Computed values

[r2SCAN] LuRhSn (space group P-62m): net magnetic moment μ = 0.0 Bohr magnetons per atom
[PBEsol] PdGa5 (space group I4/mcm): atomic volume = 17 Å^3/atom [lab value: volume = 17.33 Å³/atom (diffraction)]
[linear response in PBEsol] B2 YRh (space group Pm-3m): λep = 0.12
[r2SCAN] Rb3Lu2(AsO4)3 (space group C2): ΔEf = -2.3 eV atom⁻¹
[PBEsol, harmonic] SmCo2N2 (space group I4/mmm): lowest Γ-point optical phonon frequency (PBEsol, negative if imaginary) = -118 cm⁻¹, PBEsol maximum zone-center phonon frequency without the nonanalytic term = 571 cm⁻¹, lowest phonon frequency at cell-doubling q-points (PBEsol, negative if imaginary) = -136 cm⁻¹, GGA-PBEsol frequency of the leading phonon instability (negative, 0 if absent) = -136 cm⁻¹, maximum phonon frequency (PBEsol) = 571 cm⁻¹
[r²SCAN+rVV10] Be2BP5O16 (space group P2): theoretical density = 2.67 g/cm3, crystal binding energy relative to isolated atoms = 5.73 eV atom⁻¹
[r²SCAN+rVV10] Cs2LiVCl6 (space group Fm-3m): atomic volume = 25 Å^3/atom
[r²SCAN+rVV10] HgZrTe (space group P4/nmm): atomic volume = 24 Å^3/atom